Computed values

formula & symmetry & case & functional & remark & formation energy from the elements [eV per atom] & experimental value \\
\hline
HfZr$_2$TiO$_8$ & #25 & - & r2SCAN & doubtful: it includes the strain energy of another functional's geometry & -3.6 & - \\
Y2AgGa & P4/mmm & - & LAK & - & -0.5 & - \\
BaPb$_2$Ti$_3$O$_9$ & #65 & - & PBEsol & - & -2.7 & - \\
ZrSi$_4$C$_5$ & #156 & - & PBEsol & - & -0.1 & - \\
Sc3TeSe2 & P-3m1 & - & PBE+D3(BJ) & - & -1.4 & - \\
ScTiO$_3$ & #167 & - & PBEsol & doubtful & -3.1 & - \\
HfSiTe & P4/nmm & - & PBE+D3(BJ) & - & -0.8 & - \\
Cu4InAu3Sn4 & P4mm & - & PBEsol & doubtful: it includes the strain energy of another functional's geometry & -0.1 & - \\
AgLiSe & P4/mmm & - & WC & doubtful: it includes the strain energy of another functional's geometry & -0.4 & - \\
HfPt$_2$Se$_6$ & #12 & - & r2SCAN+D3(BJ)-ATM & doubtful: it includes the strain energy of another functional's geometry & -0.8 & - \\
D023 hafnium trialuminide & - & - & optB86b-vdW & - & -0.4 & formation enthalpy = -148 kJ/mol (powder, 300 K, high-temperature direct drop calorimetry) \\
Y$_2$InAlN$_4$ & #156 & - & PET-OMat-S (machine-learned potential) & - & -1.0 & - \\
ScInN$_2$ & #164 & - & PBE & - & -0.8 & - \\
Na$_4$SrCS & #187 & - & PBE+D3(BJ) & doubtful: it includes the strain energy of another functional's geometry & 0.0 & - \\
Nb2SSeTe2 & P3m1 & - & PBEsol & doubtful: it includes the strain energy of another functional's geometry & -0.7 & - \\
β-quartz GeO2 & P6222 & - & LAK & doubtful: it includes the strain energy of another functional's geometry & -1.7 & GeO2 (phase not stated): formation enthalpy = -138.7 kcal/mol, or -2.005 eV/atom (crystalline) \\
InAl2P2As & P3m1 & - & revPBE+D3(BJ) & - & -0.3 & - \\
NbMo & #35 & - & LAK & - & -0.1 & - \\
W$_6$HgSiSe$_6$ & #174 & - & WC & - & -0.1 & - \\
Ca2ScTaO6 & I4/m & - & PBE & - & -3.2 & - \\
WVSe$_4$ & #187 & - & LDA & doubtful: it includes the strain energy of another functional's geometry & -0.7 & - \\
NaLiGe$_4$O$_6$ & #164 & - & PBE & - & -1.2 & - \\
TaNb$_2$AsO$_{10}$ & #6 & - & WC & doubtful: it includes the strain energy of another functional's geometry & -2.2 & - \\
ScAlBN$_3$ & #156 & - & rev-vdW-DF2 & - & -0.9 & - \\
PbGe$_2$Si$_5$ & #160 & - & LDA & - & 0.1 & - \\
Ta$_3$PbS$_6$ & #193 & - & LDA & - & -1.2 & - \\
Mn$_4$InAlB$_4$ & #65 & ferromagnetic configuration & r2SCAN & doubtful: it includes the strain energy of another functional's geometry & -0.1 & - \\
Ru$_4$Ni$_4$Ge$_3$Si$_5$ & #6 & - & PBEsol & - & -0.5 & - \\
InTeCl & P63mc & - & PBE+D3(BJ) & - & -0.6 & - \\
K$_2$AgFeF$_6$ & #225 & - & SCAN & doubtful: it includes the strain energy of another functional's geometry & -2.5 & - \\
MoCrC2Se2 & P2/m & - & r2SCAN & doubtful: it includes the strain energy of another functional's geometry & 0.6 & - \\
ZrCrN$_2$ & #187 & - & r2SCAN & not the ground state; doubtful: it includes the strain energy of another functional's geometry & -1.2 & - \\